LDA predicts that MnTiO4 (Cmmm) (+0.8% biaxial strain in the (100) plane) has a largest spin moment on one atom of 2.478 μB, an energy relative to the unstrained cell of 2.114 meV/atom and a mean in-plane stress, positive in tension of 4.885 GPa.
TPSS gives MnRh2O4 (Fd-3m) a largest spin moment on one atom of 4.238 μB.
r²SCAN gives LiCdVO4 (P4_322) a largest spin moment on one atom of 0.000 μB.
rev-vdW-DF2 gives tolbachite (CuCl2) (C2/m) a largest spin moment on one atom of 0.478 μB. Measurements on it find an ordered moment of 0.5 μB (monoclinic layered, for Cu, 2 K, neutron powder diffraction).